- C15 NbCo₂ (Fd3̄m), biaxial ε∥ = -1.5%, (110) plane: PET-MAD-S 1.6 (machine-learned potential) average volume per atom 12.1 Å³/atom [observed: unstrained NbCo2 (Fd-3m): volume 12.95 Å³/atom (diffraction)]
- GeBiSbTe₄, atomically thin sheet, biaxially strained in plane by +1%: revPBE me* 0.10 m0
- trigonal ordered Si₀.₅Ge₀.₅ (P3m1): GW (G0W0@PBE) calculated VBM–CBM gap 0.81 eV [observed: Si0.5Ge0.5 (alloy, amorphous): optical gap 1.45 eV (film, hydrogenated a-Si,Ge:H, about 50 at.% Ge, glow discharge, Tauc plot)]
- NiSnS3 (R3m): rev-vdW-DF2 average volume per atom 18.5 Å³/atom